{"formula": "YScAlN3", "sg": "P3m1", "case": "+0.5% biaxial strain in the (0001) plane", "xc": "GGA-PBEsol", "lowest optical phonon at the zone centre (negative if imaginary) [cm⁻¹]": 145.8}
{"formula": "ordered Si0.5Ge0.5", "sg": "No. 44", "case": "under biaxial strain of -2.25% in the (100) plane, other dimensions fixed", "xc": "GGA-PBE", "computed smallest direct gap [eV]": 0.946}
{"formula": "B2 RhAl", "sg": "Pm-3m", "xc": "MACE-MPA-0 (machine-learned potential)", "longitudinal speed of sound in a polycrystal [km/s]": 6.548, "transverse speed of sound in a polycrystal [km/s]": 3.606, "elastic Debye temperature [K]": 502.4}
{"formula": "Ge2PbSi", "sg": "No. 156", "xc": "PET-MAD-S 1.6 (machine-learned potential)", "volume [Å³/atom]": 26.5}
{"formula": "CdGaInTe4", "sg": "No. 16", "xc": "PBEsol+D3(BJ)", "mean electron effective mass [m_e]": 0.11}
{"formula": "AlCo4CuSe8", "sg": "No. 216", "case": "uniaxial [111] strain of -1.5%", "xc": "GLLB-SC", "remark": "doubtful: the gap is so narrow that the bands may be inverted", "hole mass (harmonic mean over directions) [m_e]": 0.538}
{"formula": "bismuth monoiodide (BiI)", "sg": "No. 225", "xc": "HSE", "computed band gap [eV]": 0.00, "observed": "BiI (C2/m): band gap 0.09 eV (ARPES)"}
{"formula": "tantala (Ta2O5)", "sg": "No. 59", "case": "(100) biaxial strain, ε = -0.75%", "xc": "rev-vdW-DF2", "mean electron effective mass [m_e]": 0.42}
{"formula": "FV2", "sg": "No. 69", "xc": "PET-MAD-S 1.6 (machine-learned potential)", "lowest optical phonon at the zone centre (negative if imaginary) [cm⁻¹]": 159.3}
{"formula": "CrInO4Sr", "sg": "No. 62", "xc": "PBE+U", "volume [Å³/atom]": 16.3}
{"formula": "ordered Ta0.125Nb0.875N", "sg": "No. 42", "case": "uniaxial [001] strain of -2%", "xc": "GGA-PBEsol", "longest distance from Nb to its first shell of neighbours [Å]": 2.220, "mean transverse strain [%]": 0.469}
{"formula": "ordered Si0.5Ge0.3Sn0.2", "sg": "No. 160", "case": "under biaxial strain of +1.5% in the (0001) plane, other dimensions fixed", "xc": "GGA-PBE", "mean distance to the nearest neighbour [Å]": 2.468, "shortest distance from Sn to its first shell of neighbours [Å]": 2.577, "longest distance from Sn to its first shell of neighbours [Å]": 2.696}
{"formula": "indium monoselenide (InSe)", "sg": "No. 58", "case": "using the InS cell parameters", "xc": "WC", "lowest optical phonon at the zone centre (negative if imaginary) [cm⁻¹]": 25.46}
{"formula": "NbWTe4", "sg": "P-6m2", "case": "-1% biaxial strain in the (0001) plane", "xc": "rev-vdW-DF2", "volume [Å³/atom]": 25.9}
{"formula": "ordered ZrAs1.25P0.75", "sg": "No. 6", "xc": "PET-OMat-S (machine-learned potential)", "formation energy [eV/atom]": -0.86}
{"formula": "zirconium nitride (ZrN)", "sg": "No. 194", "case": "using the NbN cell parameters", "xc": "GGA-PBE", "mean distance to the nearest neighbour [Å]": 2.214, "mean distance from the Zr site to its 6 nearest neighbours [Å]": 2.214}